DFT results

Crystal  Space group  Case  Functional  Result  measured
VMn₂As  Fm3̄m  -  r2SCAN  maximum on-site magnetic moment 3.45 μ_B; μ_0M_s 0.87 T; magnitude of the spin polarization at the Fermi level 71 %  -
RbGaMoI₇  Cmc2₁  -  r2SCAN+rVV10  mean atomic volume 39 Å^3/atom  -
Cs₃Au₃As₂  R3̄m  (0001) slab  PET-MAD  MLIP molecular adsorption energy of H₂ (MLIP-relaxed structures) -0.06 eV  -
WCl₆  R3m  -  r2SCAN+rVV10  computed band gap Eg 1.2 eV  -
AlMoF6  R-3  -  r2SCAN  total magnetic moment per atom 0.4 μB per atom  -
B2 KF  -  -  HSE06  computed Eg (direct) 8.95 eV  KF (Fm-3m): band gap 10.8 eV
NaAlSi₂N₄  Pc  -  r2SCAN  total magnetic moment per atom 0.0 μB per atom  -
NaInSnS₄  P2/m  -  PBE  formation enthalpy -0.7 eV/atom  -
KGdCuI₅  C2/c  -  r2SCAN  mean atomic volume 42 Å^3/atom  -
CsNaAs2O6  C2  -  r2SCAN  mean atomic volume 19 Å^3/atom  -
LuBiF₆  P6̄  -  r2SCAN  density 7.46 g/cm^3; energy relative to competing phases 30 meV/atom; cohesive energy 4.96 eV/atom  -
NiIrBe  I4mm  -  r2SCAN  density 13.32 g/cm^3; energy relative to competing phases 146 meV/atom; cohesive energy 5.45 eV/atom; total DOS at the Fermi energy 0.95 per eV per atom  -